Calculations on the K-In compound K2In3 (I4/mmm) with r2SCAN+D3(BJ)-ATM yield an enthalpy of formation of -0.26 eV per atom.
With PET-OMat-S (machine-learned potential), we obtain for ScRhH6 (scandium rhodium hydride) (R-3m) an elastic stiffness coefficient c44 of 15.73 GPa, a ν (Hill average) of 0.280, a polycrystalline longitudinal sound velocity of 5.593 km/s, a speed of sound (shear waves, polycrystal) of 3.093 km/s and a Debye characteristic temperature from elastic data of 527.2 K.
With MACE-MPA-0 (machine-learned potential), we obtain for Rh3GaC (rhodium gallium carbide) (Pm-3m) a polycrystalline longitudinal sound velocity of 5.509 km/s, a speed of sound (shear waves, polycrystal) of 2.683 km/s and a Debye characteristic temperature from elastic data of 382.1 K.
Calculations on TaRuFeIn (F-43m) with r2SCAN+rVV10 yield an enthalpy of formation of -0.12 eV per atom.
Calculations on PtO2F (C2221) with PBEsol yield an enthalpy of formation of -0.35 eV per atom.
With SevenNet-l3i5 (machine-learned potential), we obtain for Zr3PO (R3) (R3 ordered phase, 62% dissimilar pairs) an enthalpy of formation of -1.50 eV per atom.
With LDA, we obtain for KAlSeTe (P2221) a m_e* of 0.23 m_e.
With HSE06, we obtain for PdIn2SnO6 (palladium indium tin oxide) (R3) a theoretical band-gap energy of 0.00 eV.
Calculations on SrSnS3 (strontium tin sulfide) (Cmcm) with HLE17 yield a m_e* of 0.18 m_e.
Calculations on Cu3AgTiTe4 (I222) (-0.8% biaxial strain in the (001) plane) with PBEsol yield an average volume per atom of 23.9 Å^3/atom.
Calculations on the Ba-Au-Zn compound Ba5AuZn4 (P4/mmm) (uniaxially strained by +1.5% along [100]) with r²SCAN yield an electronic DOS in a window of about ±0.2 eV centered on the Fermi energy of 0.873 states/eV per atom and a uniaxial stress σ (positive in tension) of 0.525 GPa.
With r2SCAN+rVV10+SOC, we obtain for MgMnCl4 (P2/m) a magnetic moment of 0.83 μB per atom.
With PBEsol, we obtain for Li6AsP (P-6m2) a theoretical smallest direct gap of 2.032 eV.
With HSE06+D3, we obtain for Cd2Al2Se3Te2 (P-3m1) (-3% biaxial strain in the (0001) plane) an a of 3.988 Å, a unit-cell parameter c of 17.09 Å, a density ρ of 5.437 g/cc, a mean nearest-neighbor separation of 2.525 Å, a shortest bond length from Al to its first coordination sphere of 2.289 Å and a longest Al bond length in the first coordination shell of 2.289 Å.
With PBEsol, we obtain for Cd4Mg6TeS3Se6 (Pm) an average distance from the Mg site to its 4 nearest neighbors of 2.569 Å.
Calculations on BaTa4O6 (P4/mmm) with r²SCAN yield an electronic DOS in a window of about ±0.4 eV centered on the Fermi energy of 0.182 states/eV per atom, a Voigt–Reuss–Hill shear modulus of 135.3 GPa, an aggregate Young's modulus Y (VRH) of 336.9 GPa, an elastic stiffness coefficient c11 of 495.1 GPa, an elastic stiffness coefficient c12 of 107.5 GPa and an elastic stiffness coefficient c13 of 115.6 GPa.
With PBEsol, we obtain for the Pd-Au-Tl compound Pd2AuTl (P42/mmc) (remark: doubtful) a relative energy vs. Fm-3m ordering of 31.03 meV/atom.
With MS0, we obtain for the Sc-Ni-Zn compound ScNi2Zn (P4/mmm) an enthalpy of formation of -0.35 eV per atom.
Calculations on face-centered cubic Rn (relaxed from fcc) with BEEF-vdW yield an average volume per atom of 80.3 Å^3/atom.
With HSE06+D3(BJ), we obtain for C4H8N10O8 (P-1) (remark: doubtful: the cell isn't fully relaxed) a theoretical smallest direct gap of 3.927 eV.
With r²SCAN, we obtain for PdIn2F5 (palladium indium fluoride) (P4/mmm) an average volume per atom of 18.7 Å^3/atom.
With EAM (force field), we obtain for the Pt-Ti compound PtTi (C2/m) an average volume per atom of 16.1 Å^3/atom. Experimentally, PtTi (Pm-3m) has a volume of 16.26 Å³/atom (diffraction).
Calculations on MgHgZn2TeSe3 (Cm) (+3% isotropic strain within the (001) plane) with HSE12s yield a theoretical smallest direct gap of 1.796 eV.
With vdW-DF3-opt1, we obtain for KInSe2 (potassium indium selenide) (I-42d) (remark: doubtful: it relaxed to a cell whose proportions differ from the given one's by over 8%) a directionally averaged hole effective mass (harmonic mean) of 0.484 m_e.